Calculated properties

Calculations on antiperovskite Mg3AsN with r2SCAN meta-GGA yield a volume of 14.8 Å³/atom.

Calculations on Ba6Mg19Al4 (I4/mmm, No. 139) with r2SCAN meta-GGA yield a volume of 28.4 Å³/atom.

With r²SCAN+rVV10, we obtain for CuBTe2 (I-42d) a volume of 21.4 Å³/atom.

Calculations on Zr4Ge3 (I-43d) with r2SCAN meta-GGA yield a volume of 19.8 Å³/atom.

Calculations on Ni24OsSi7 (Pm-3m, No. 221) with DFT (PBEsol) yield a volume of 10.5 Å³/atom.

Calculations on Ca5Tb4Ge10 (Amm2, No. 38) with r2SCAN meta-GGA yield a volume of 23.4 Å³/atom.

With r2SCAN meta-GGA, we obtain for Zn2OSe (I-42d) a volume of 16.4 Å³/atom.

With r²SCAN+rVV10, we obtain for BaHfN2 (P63/mmc, No. 194) a volume of 15.3 Å³/atom.

With r2SCAN meta-GGA, we obtain for hessite (silver(I) telluride) a volume of 23.1 Å³/atom. As measured, Ag2Te (P21/c) has a volume of 22.56 Å³/atom (297 K, diffraction).

Calculations on NaTeOF5 (sodium pentafluoroorthotellurate) (P-1, No. 2) with r²SCAN+rVV10 yield a volume of 14.0 Å³/atom.

With r2SCAN meta-GGA, we obtain for RbCuS2 (Cmcm, No. 63) a volume of 32.0 Å³/atom.

With r²SCAN+rVV10, we obtain for PbGe3O8 (P-3m1) a volume of 10.7 Å³/atom.

Calculations on HgTe2 (P3221, No. 154) with HSEsol yield a volume of 31.3 Å³/atom.

Calculations on LaInBiN (P63mc, No. 186) with HSE06 hybrid DFT yield a volume of 26.1 Å³/atom.

Calculations on Cs10As2S3 (P4/mmm, No. 123) with HSE06+D3 yield a volume of 40.2 Å³/atom.

With r2SCAN meta-GGA, we obtain for Na2Zr6Ta3C6O6 (C2/m, No. 12) a volume of 12.7 Å³/atom.

Calculations on Cd2TeS (Pna21, No. 33) with r²SCAN+rVV10 yield a volume of 29.4 Å³/atom.

Calculations on Ti2BiO (Cmcm, No. 63) with r2SCAN meta-GGA yield a volume of 17.8 Å³/atom.

Calculations on CuZn3Al2 (P63/mmc, No. 194) with r²SCAN+rVV10 yield a volume of 14.1 Å³/atom.

With HSEsol, we obtain for Tl2Mg12Zn12Te13Se13 (P1, No. 1) a volume of 27.7 Å³/atom.

Calculations on Mg3W4Se8Br6 (P312, No. 149) with r²SCAN+rVV10 yield a volume of 24.2 Å³/atom.

With r²SCAN+rVV10, we obtain for KSe4S5 (P-1, No. 2) a volume of 29.0 Å³/atom.

Calculations on Cu2CdGeTe4 (I-42m) with HSE06+D3 yield a volume of 27.4 Å³/atom.

With r2SCAN meta-GGA, we obtain for Cs4TeO5 (I4, No. 79) a volume of 23.9 Å³/atom.

Calculations on K4Bi3SbO12 (R-3) with r2SCAN meta-GGA yield a volume of 16.7 Å³/atom.

Calculations on YAlO3 (yttrium monoaluminate) (P63cm, No. 185) with r2SCAN meta-GGA yield a volume of 11.7 Å³/atom. When YAlO3 (P63/mmc) is measured, the volume is 12.34 Å³/atom (diffraction).

With r2SCAN meta-GGA, we obtain for GaAlTeO6 (P42nm, No. 102) a volume of 10.0 Å³/atom.

Calculations on Zr7Nb2N9 (Fm-3m, No. 225) with r2SCAN meta-GGA yield a volume of 11.8 Å³/atom.

With r2SCAN meta-GGA, we obtain for Ba2Y2Sc6In4O3 (I4/mmm) a volume of 22.8 Å³/atom.

Calculations on Ac3Pd12ThS16 (Fm-3) with r2SCAN meta-GGA yield a volume of 19.9 Å³/atom.

Calculations on Nb4MoO13 (Pm, No. 6) with r2SCAN meta-GGA yield a volume of 14.1 Å³/atom.

With r²SCAN+rVV10, we obtain for Ag2S3 (C2/c, No. 15) a volume of 19.3 Å³/atom.